Compound & Symmetry & Case & measured & Theory & Cell volume per atom [Å^3/atom] \\
\hline
Pb$_{5}$SnSe$_{6}$ & C2/m & - & - & GGA-PBEsol & 27.9 \\
ordered Hf$_{0.5}$Ti$_{0.5}$NbSi$_{2}$ & Pmmm & - & - & GGA-PBEsol & 15.5 \\
CO2 & Pbcn & - & CO2 (Pa-3): volume = 14.82 Å³/atom (150 K, diffraction) & rVV10 & 14.2 \\
SbB$_{3}$N$_{4}$ & Cm & - & - & GGA-PBEsol & 9.8 \\
molybdenum mononitride (MoN) & Pnma & -0.8% strain applied along the [001] axis & unstrained MoN (P63mc): volume = 10.01 Å³/atom (diffraction) & r2SCAN meta-GGA & 10.1 \\
ordered MgGeP$_{1.5}$As$_{0.5}$ & C2 & - & - & SCAN0 & 22.2 \\
LiSb$_{3}$O$_{4}$Br$_{2}$ & Amm2 & (100) biaxial strain, ε = -2% & - & r2SCAN+D4+SOC & 16.7 \\
NbPd2 & Immm & - & - & HSE06 hybrid DFT & 15.4 \\
C14H10 & P21 & at 1.5 GPa & C14H10 (P21) at ambient pressure: volume = 10.09 Å³/atom (diffraction) & optB88-vdW & 8.5 \\
Cs2NaScCl6 double perovskite & Fm-3m & -1% biaxial strain in the (001) plane & - & HSE06 hybrid DFT & 29.4 \\
YCoNi$_{2}$ & R3m & - & - & GGA-PBE & 14.4 \\
Zr$_{3}$C & P6$_{3}$22 & - & - & MS1 & 19.1 \\
ordered In$_{0.5}$Al$_{0.5}$As & P3m1 & - & - & GGA-PBEsol & 25.4 \\
Pb$_{3}$Sn$_{2}$SSe$_{4}$ & R3m & (0001) biaxial strain, ε = -4.5% & - & GGA-PBEsol & 25.9 \\
ordered WSe$_{1.25}$Te$_{0.75}$ & Cm & +1.2% strain applied along the [010] axis & - & rev-vdW-DF2 & 22.7 \\
Na2MnSiSe4 & P-4 & - & - & r2SCAN meta-GGA & 26.5 \\
Sc$_{2}$MnCo$_{3}$ & Cmmm & - & - & PET-OMat-S (machine-learned potential) & 14.0 \\
Hf$_{2}$TiTe$_{6}$ & C2/m & (100) biaxial strain, ε = +2% & - & r2SCAN+D3(BJ) & 30.9 \\
PdSe & R-3m & - & PdSe (P42/mbc): volume = 19.50 Å³/atom (153 K, diffraction) & rVV10 & 20.5 \\
ScCo2Ga4 & R-3m & - & - & r2SCAN+rVV10 & 14.3 \\
Sr2Au2PAs & P-6m2 & -1.2% uniaxial strain along [11-20] & - & PBEsol+D3 & 22.7 \\
Rb$_{2}$PbTe$_{2}$ & Ibam & (001) biaxial strain, ε = +1.5% & - & PET-OMat-S (machine-learned potential) & 49.5 \\
MgIrF$_{6}$ & R-3 & - & - & r2SCAN meta-GGA & 12.5 \\
hcp tantalum metal & P6$_{3}$/mmc & - & Ta (P-421m): volume = 18.34 Å³/atom (diffraction) & mBEEF & 17.8 \\
CdClI & Cm & Cm chemical order, 50% hetero-pairs & - & HSE06+D3 & 31.3 \\
Ba$_{6}$GaBiSb & P-6 & - & - & GGA-PBEsol & 40.4 \\
C10H12Cl2AgN4O2 & P-1 & - & - & r2SCAN+D3(BJ) & 10.3 \\
CdCoAl4O8 & F-43m & - & - & GGA-PBEsol & 10.0 \\
CGa$_{4}$I$_{6}$O & R3m & at 1 GPa & - & PET-MAD-S 1.6+D3(BJ) (machine-learned potential) & 32.5 \\
Nb$_{4}$Mo$_{8}$IrRh$_{3}$ & Cm & - & - & GGA-PBEsol & 15.5 \\
Sc2Ni2O7 & Fd-3m & - & - & GGA-PBEsol & 9.5 \\
AuAg8 & I4/mmm & - & - & GGA-PBEsol & 16.7 \\